We ran DFT (r2SCAN) on YScN<sub>2</sub> [I4<sub>1</sub>/amd] and found that its calculated direct gap E<sub>g</sub>,dir is 0.473 eV.
When K<sub>2</sub>ClBr [R-3m] (biaxially strained by +1% in the (0001) plane) is calculated with DFT-PBEsol (remark: without LO-TO splitting), the highest Γ-point phonon frequency is 145 1/cm.
When CaInAs [P63/mmc] (on the lattice of CaAgAs) is calculated with DFT-PBE (remark: doubtful), the DOS within ~0.2 eV of E<sub>F</sub> is 0.521 states/eV per atom.
When ZrSiO<sub>4</sub> [Fmmm] (using the GeSiO<sub>4</sub> cell parameters) is calculated with DFT-PBE, the mean nearest-neighbour (NN) spacing is 1.656 Å and the Zr-site bond length averaged over the 4 nearest neighbours is 1.867 Å.
We ran DFT-PBE on ZrTiNb<sub>2</sub>N<sub>4</sub> [C2/m] (+2% [100] uniaxial strain) and found that its a-axis length is 10.61 Å, its b is 3.104 Å, its unit cell dimension c is 5.395 Å, its density ρ is 7.218 g cm⁻³, its mean nearest-neighbour (NN) spacing is 2.176 Å and its minimum distance from Ti to its nearest neighbors is 2.147 Å.
When W<sub>3</sub>Cr<sub>5</sub> [Cmm2] is calculated with DFT-PBEsol, the DOS within ~0.2 eV of E<sub>F</sub> is 0.704 states/eV per atom.
When Sn<sub>3</sub>SiO<sub>8</sub> [P2] is calculated with DFT-PBE, the calculated direct gap E<sub>g</sub>,dir is 1.551 eV.
We ran DFT-PBEsol on In<sub>4</sub>Al<sub>2</sub>N<sub>3</sub>As<sub>3</sub> [P3m1] and found that its ΔH<sub>f</sub> is -0.03 eV/atom.
We ran PET-MAD-S 1.6+D3(BJ) (machine-learned potential) on Ge5SiN8 [F-43m] (-2% biaxial strain in the (001) plane) and found that its strain energy per atom is 11.72 meV/atom and its direction-averaged in-plane stress σ<sub>ip</sub> (positive for tension) is -10.20 GPa.
In the lab, CaCN2 (R-3m) shows a volume of 14.54 Å³/atom (diffraction). When CaCN<sub>2</sub> [R-3m] is calculated with SCAN, the volume is 14.4 Å3/atom.
We ran DFT (r2SCAN) on PbLaAlO<sub>4</sub> [I4mm] and found that its lowest optical phonon frequency at Γ (imaginary shown as negative) is 55.17 1/cm.
Measurements on unstrained WO3 (phase not stated) find a band gap of 2.8 eV (orthorhombic). When WO<sub>3</sub> [Pm-3m] (+1.5% biaxial strain parallel to (001), zero out-of-plane strain) is calculated with HSE06@PBE, the calculated E<sub>g</sub> is 2.09 eV.
When KAgSiF<sub>6</sub> [F-43m] is calculated with PBE+D3(BJ), the calculated E<sub>g</sub> is 3.38 eV.
We ran PET-OMat-S (machine-learned potential) on Y<sub>3</sub>Al<sub>5</sub>N<sub>8</sub> [Cm] and found that its ΔH<sub>f</sub> is -1.32 eV/atom.
When InY3Al2N6 [P3m1] is calculated with DFT (LDA), the direction-averaged hole mass m<sub>h</sub> (harmonic mean) is 0.487 m₀.
We ran DFT-PBEsol on TiCo<sub>2</sub>Al [P4/mmm] ([001] axis strained by -4.5%, remaining dimensions unchanged) and found that its mean nearest-neighbour (NN) spacing is 2.456 Å, its minimum distance from Ti to its nearest neighbors is 2.456 Å and its longest Ti–neighbour distance in the first coordination sphere is 2.456 Å.
When GaInN2 [P4/mmm] is calculated with DFT-PBE (remark: doubtful), the DOS within ~0.2 eV of E<sub>F</sub> is 0.117 states/eV per atom.
We ran Stillinger-Weber (force field) on a two-dimensional crystal of MoSe<sub>2</sub> (-1.5% in-plane biaxial strain) and found that its lowest optical phonon frequency at Γ (imaginary shown as negative) is 166.8 1/cm.
When In4AlSb5 [R3m] is calculated with PET-MAD-S 1.6+D3(BJ) (machine-learned potential), the lowest optical phonon frequency at Γ (imaginary shown as negative) is 26.94 1/cm.
Experimentally, PtSn4 (Ccce) has a = 6.426, b = 11.381, c = 6.397 Å (diffraction, on the paper's own axes). When PtSn4 [Ccce] (+1.5% uniaxial strain along [001]) is calculated with DFT (r2SCAN), the b is 11.43 Å, the density ρ is 9.227 g cm⁻³, the mean nearest-neighbour (NN) spacing is 2.802 Å, the minimum distance from Sn to its nearest neighbors is 2.802 Å, the longest Sn–neighbour distance in the first coordination sphere is 2.828 Å and the average transverse strain is -0.319 %.
When CdNiSeTe [R3m] is calculated with DFT (LDA) (remark: doubtful: it includes the strain energy of another functional's geometry), the ΔH<sub>f</sub> is -0.09 eV/atom.
We ran PET-MAD-S 1.6 (machine-learned potential) on WMoGeSi<sub>3</sub> [Pm] (biaxially strained by -2% in the (001) plane) and found that its strain energy per atom is 15.44 meV/atom and its direction-averaged in-plane stress σ<sub>ip</sub> (positive for tension) is -9.335 GPa.
When Ti<sub>4</sub>GeC<sub>3</sub> [P-43m] is calculated with GFN1-xTB (tight binding) (remark: without LO-TO splitting), the highest Γ-point phonon frequency is 583 1/cm.
We ran DFT-PBEsol on a two-dimensional crystal of GeSb<sub>2</sub>SeTe<sub>3</sub> (-0.5% uniaxial strain along the shortest lattice vector) and found that its mean nearest-neighbour (NN) spacing is 2.909 Å, its vertical distance between the top and bottom atoms is 10.65 Å, its minimum distance from Te to its nearest neighbors is 2.777 Å, its longest Te–neighbour distance in the first coordination sphere is 3.173 Å and its in-plane strain perpendicular to the loading direction is 0.105 %.
We ran SevenNet-0 (machine-learned potential) on Co<sub>4</sub>NiAl<sub>5</sub> [P4/m] (biaxially strained by -1.2% in the (001) plane) and found that its strain energy per atom is 1.883 meV/atom and its direction-averaged in-plane stress σ<sub>ip</sub> (positive for tension) is -2.107 GPa.
When TiGeO<sub>4</sub> [F-43m] is calculated with MS2, the calculated direct gap E<sub>g</sub>,dir is 4.526 eV.
We ran DFT-PBEsol on Zr<sub>3</sub>Nb<sub>2</sub>O<sub>10</sub> [C2/m] (-2.4% [100] uniaxial strain) and found that its volume is 10.5 Å3/atom.
When AlBNAs [Pmm2] is calculated with DFT-PBEsol, the a-axis length is 2.704 Å, the b is 3.578 Å, the unit cell dimension c is 5.029 Å, the density ρ is 4.324 g cm⁻³ and the mean nearest-neighbour (NN) spacing is 1.815 Å.
We ran DFT-PBEsol on In<sub>5</sub>Sn [C2/m] (biaxially strained by +0.75% in the (010) plane) and found that its volume is 25.9 Å3/atom.
We ran rigid-ion Morse (force field) on ZrTi3O8 [Cm] (+1.5% biaxial strain in the (010) plane) and found that its volume is 12.4 Å3/atom.
When Ru<sub>3</sub>Ni [Cmc2<sub>1</sub>] (-2% [001] uniaxial strain) is calculated with DFT-PBE, the DOS within ~0.2 eV of E<sub>F</sub> is 1.068 states/eV per atom, the strain energy per atom is 6.672 meV/atom and the σ<sub>uniaxial</sub> (tensile > 0) is -8.420 GPa.
When Sr<sub>2</sub>SnTiO<sub>6</sub> [P4/mmm] is calculated with PW91, the ΔH<sub>f</sub> is -2.77 eV/atom.